{"formula": "TiZrBa2O6", "sg": "P4/mmm, #123", "xc": "PBEsol", "volume [Å3/atom]": 14}
{"formula": "Rh4CoNiAl6", "sg": "C2/m", "xc": "vdW-DF-cx", "remark": "doubtful: it includes the strain energy of another functional's geometry", "formation energy per atom [eV/atom]": -0.9}
{"formula": "Cr2KF7", "sg": "Cmmm, #65", "xc": "PBEsol", "remark": "not the ground state", "computed bandgap energy [eV]": 0.0}
{"formula": "CaRhFeAsP", "sg": "Imm2", "xc": "PBEsol", "remark": "doubtful: it relaxed to a cell whose proportions differ from the given one's by over 8%", "volume [Å3/atom]": 16}
{"formula": "Ag5Ta", "sg": "P-62m, #189", "xc": "PET-OMat-S (machine-learned potential)", "formation energy per atom [eV/atom]": 0.3}
{"formula": "Hg3HfSe2Br6", "sg": "P21/c", "xc": "HSE06", "computed bandgap energy [eV]": 3.1}
{"formula": "TiCu", "sg": "Pm-3m, #221", "case": "in the CuZr lattice", "xc": "MACE-MPA-0 (machine-learned potential)", "remark": "without LO-TO splitting", "highest Γ-point phonon frequency [cm⁻¹]": 103}
{"formula": "GaWP", "sg": "C2, #5", "case": "+3% (001) biaxial strain", "xc": "PBEsol", "remark": "doubtful: it relaxed to a cell whose proportions differ from the given one's by over 8%", "density of states N(E) averaged over approximately E_F ± 0.2 eV [states/eV per atom]": 0.287, "energy relative to the unstrained structure [meV per atom]": 19.31, "mean in-plane stress (negative in compression) [GPa]": 7.277}
{"formula": "Sr6AgIn", "sg": "I4/mmm", "case": "-1.5% uniaxial strain along [110]", "xc": "PBEsol", "density of states N(E) averaged over approximately E_F ± 0.2 eV [states/eV per atom]": 0.949, "energy relative to the unstrained structure [meV per atom]": 0.820, "uniaxial normal stress (compression negative) [GPa]": -0.379}
{"formula": "Ag3Zr", "sg": "Pm-3m, #221", "case": "in the VAg3 lattice", "xc": "r2SCAN+SOC", "density of states N(E) averaged over approximately E_F ± 0.2 eV [states/eV per atom]": 1.298}
{"formula": "CoV6Si7", "sg": "P4/mmm, #123", "xc": "PET-OMat-S (machine-learned potential)", "lowest q = 0 optical phonon frequency ν_opt (minus sign if imaginary) [cm⁻¹]": 43.66}
{"formula": "CoRhMnSi", "sg": "F-43m, #216", "xc": "r2SCAN", "volume [Å3/atom]": 12}
{"formula": "BiSrCs", "sg": "P4/nmm, #129", "case": "under 2 GPa pressure", "xc": "HSEsol", "computed direct band gap [eV]": 1.535, "median of the optical transition energies [eV]": 3.719}
{"formula": "Pd3Co", "sg": "P63/mmc", "case": "+1.5% biaxial strain in the (0001) plane, other dimensions held", "observed": "unstrained Pd3Co (phase not stated): saturation moment per atom = 0.84 μB", "xc": "LDA", "total magnetic moment per atom [Bohr magnetons per atom]": 0.8}
{"formula": "BeCaO2", "sg": "I-42d", "case": "+1.5% biaxial strain in the (001) plane", "xc": "vdW-DF3-opt1", "energy relative to the unstrained structure [meV per atom]": 3.567, "mean in-plane stress (negative in compression) [GPa]": 3.953}
{"formula": "Mo3WTa", "sg": "Cm, #8", "case": "(001) biaxial strain, ε_∥ = -3.6%, ε_⊥ = 0", "xc": "PBEsol", "density of states N(E) averaged over approximately E_F ± 0.2 eV [states/eV per atom]": 0.449, "energy relative to the unstrained structure [meV per atom]": 88.57, "mean in-plane stress (negative in compression) [GPa]": -26.81}
{"formula": "GaNi2Co", "sg": "P4/mmm, #123", "xc": "PBEsol+DMFT", "long-time d-shell moment in the paramagnet (maximum over sites) [μB]": 0.882, "largest unscreened (instantaneous) d-shell local moment [μB]": 1.572, "effective mass enhancement": 2.236}
{"formula": "Na5RbAs2", "sg": "Immm, #71", "xc": "PBEsol", "bulk modulus [GPa]": 15}
{"formula": "In2B3N5", "sg": "I-4m2, #119", "case": "under 8 GPa pressure", "xc": "HSE06", "computed bandgap energy [eV]": 1.8}
{"formula": "Sc3Au2In", "sg": "P4/mmm", "xc": "PBEsol", "lattice parameter a [Å]": 3.377, "cell length c [Å]": 10.44, "ρ [g/cm³]": 8.974, "nearest-neighbor distance averaged over all atoms [Å]": 2.914}
{"formula": "Ti3Se", "sg": "Cmcm, #63", "xc": "PBEsol+DMFT", "long-time d-shell moment in the paramagnet (maximum over sites) [μB]": 0.152, "largest unscreened (instantaneous) d-shell local moment [μB]": 1.664, "effective mass enhancement": 1.225}
{"formula": "NiCo", "sg": "Pm-3m", "xc": "r2SCAN", "formation energy per atom [eV/atom]": 0.1}
{"formula": "TiCr2AlC2 (chromium titanium aluminium carbide)", "sg": "P6_3/mmc, #194", "xc": "r2SCAN", "formation energy per atom [eV/atom]": -0.5}
{"formula": "KH2I", "sg": "P2_1/m, #11", "xc": "LDA", "remark": "doubtful", "reciprocal of the direction-averaged inverse hole effective mass [m_0]": 1.696}
{"formula": "BaO6 (barium ozonide)", "sg": "C2/c, #15", "case": "strained +1.2% in shear between [001] and [010]", "xc": "r2SCAN", "density of states N(E) averaged over approximately E_F ± 0.4 eV [states/eV per atom]": 0.616, "energy relative to the unstrained structure [meV per atom]": 0.170, "shear component of the stress tensor [GPa]": 0.258}
{"formula": "Re2TaSe4Te2", "sg": "P3m1, #156", "xc": "r2SCAN+D3(BJ)", "formation energy per atom [eV/atom]": -0.2}
{"formula": "Y2FeC", "sg": "Immm", "case": "no spin", "xc": "PBEsol", "volume [Å3/atom]": 20}
{"formula": "MnRb2Cl6", "sg": "Fm-3m, #225", "case": "ferromagnetic alignment", "observed": "MnRb2Cl6 (Fm-3m): volume = 26.45 Å³/atom (diffraction)", "xc": "PBEsol+U", "volume [Å3/atom]": 26}
{"formula": "ilmenite-type calcium metastannate", "xc": "GLLB-SC", "remark": "doubtful", "reciprocal of the direction-averaged inverse hole effective mass [m_0]": 2.696}
{"formula": "Cd4ZnSe5", "sg": "I-4, #82", "xc": "PBEsol", "formation energy per atom [eV/atom]": -0.6}
{"formula": "GaBP2", "sg": "R3m, #160", "xc": "PET-OMat-S (machine-learned potential)", "formation energy per atom [eV/atom]": -0.2}
{"formula": "ZrAuIn", "sg": "P-42m", "xc": "SCAN", "remark": "doubtful: it includes the strain energy of another functional's geometry", "energy relative to the F-43m ordering [meV per atom]": 266.7}